revPBE run on Sr₂ZrHfO₆ (space group P4/mmm, #123), under 16 GPa finished: theoretical minimum vertical band gap = 3.802 eV
DFT-PBEsol run on Sr₂ZrRuO₆ (space group P4/mmm, #123) (remark: not the ground state) finished: length of lattice vector a = 4.016 Å, lattice constant c = 8.072 Å, crystal density = 5.912 g/cc, mean nearest-neighbor separation = 2.153 Å
DFT-PBE run on CrNbO₄ (chromium niobate) (space group Cmmm, #65) finished: D(E) averaged from about 0.2 eV below to about 0.2 eV above EF = 0.152 states/eV per atom, spin polarization ratio near the Fermi energy = 94.15 %, maximum site-projected spin moment = 2.735 μB
DFT-PBEsol run on GaAlO₃ (space group R3, #146), (0001) biaxial strain, ε = +1% finished: average electron effective mass = 0.32 m0
HSE06@PBE run on beta-silicon nitride (space group P6₃/m, #176), (101̄0) biaxial strain, ε = -2.4% finished: theoretical minimum vertical band gap = 6.363 eV [experiment: unstrained Si3N4 (c (cubic), Fd-3m): band gap = 4.8 eV]
DFT-PBEsol run on V3Nb3CN5 (space group Cm) finished: average distance from the V site to its 6 nearest neighbors = 2.106 Å
DFT-PBEsol run on BiVO₄ (bismuth vanadate) (space group Cmmm, #65) finished: volume = 12.7 A^3/atom [experiment: BiVO4 (Pbcn): volume = 13.51 Å³/atom (diffraction)]
LAK run on SrZn₂N₂ (space group P2/m, #10), -0.8% uniaxial strain parallel to [100] finished: D(E) averaged from about 0.2 eV below to about 0.2 eV above EF = 0.152 states/eV per atom
PBE0 run on beta-tetraphosphorus pentasulfide, +1.5% strain along the [001] axis, no transverse cell relaxation finished: theoretical Eg = 4.08 eV
EAM (force field) run on PdPtNi₂ (space group R3̄m, #166) finished: bulk modulus = 178 GPa
DFT-PBE run on Mo₂S₃Se, freestanding sheet, +0.5% in-plane biaxial strain finished: average electron effective mass = 0.48 m0
MACE-MPA-0 (machine-learned potential) run on Ga2AsSb (space group P-4m2), on the lattice of In2AsSb finished: C44 = 26.65 GPa, Poisson's ratio (Hill) = 0.065, polycrystalline longitudinal elastic wave velocity vl = 3.377 km/s, speed of sound (shear waves, polycrystal) = 2.303 km/s, Debye temperature ΘD from the average sound velocity = 233.1 K
DFT (LDA) run on Sc₃AlSi (space group Pm3̄m, #221) (remark: without LO-TO splitting) finished: top zone-centre optical mode = 491 cm-1
MACE-MPA-0 (machine-learned potential) run on rock-salt gallium antimonide (remark: doubtful: it includes the strain energy of another functional's geometry) finished: E_form = 0.02 eV/atom [experiment: GaSb (F-43m): formation enthalpy = -41.9 kJ/mol]
DFT-r2SCAN run on Sc₂V₂GeSi (space group P4mm, #99) finished: D(E) averaged from about 0.2 eV below to about 0.2 eV above EF = 0.565 states/eV per atom, spin polarization ratio near the Fermi energy = 27.46 %, maximum site-projected spin moment = 0.220 μB
DFT-PBE run on GaAl₂N₃ (space group Immm, #71), (001) biaxial strain, ε∥ = +2%, ε⊥ = 0 finished: lowest optical phonon frequency at Γ (imaginary shown as negative) = 169.3 cm-1, ε∞ (isotropic average) = 6.289, static refractive index n(0) averaged over directions = 2.508 [experiment: GaAl2N3 (alloy, P63mc): refractive index = 2.174 (film, in the basal plane, prism coupling at 632.8 nm)]
DFT (LDA) run on B2 nickel monoaluminide (remark: without LO-TO splitting) finished: top zone-centre optical mode = 310 cm-1
DFT-r2SCAN run on HgCd₄Te₅ (space group I4̄, #82) finished: theoretical Eg = 0.80 eV [experiment: HgCd4Te5 (alloy, F-43m): band gap = 1.05 eV (300 K, optical transmission)]
DFT-PBE run on Na₂WSe₄ (space group Fd3̄m, #227) finished: theoretical minimum vertical band gap = 1.262 eV
DFT-PBE run on Zn₂HfSiO₆ (space group R3, #146) finished: theoretical minimum vertical band gap = 3.564 eV
HSE06@PBE run on In₆ClBr₅ (space group C2/m, #12) finished: theoretical Eg = 1.53 eV
DFT-PBE run on As₂Se₃ (arsenic triselenide), freestanding sheet finished: theoretical minimum vertical band gap = 1.635 eV
PBE+D3(BJ) run on L12 NbRu₃, (001) biaxial strain, ε = -1.6% (remark: without LO-TO splitting) finished: top zone-centre optical mode = 225 cm-1
MACE-MPA-0 (machine-learned potential) run on Heusler Ni₂MnSn (space group Fm3̄m, #225) finished: E_form = -0.19 eV/atom [experiment: formation enthalpy = -119 kJ/mol, or -0.308 eV per atom (give or take 0.03, by high-temperature direct reaction calorimetry)]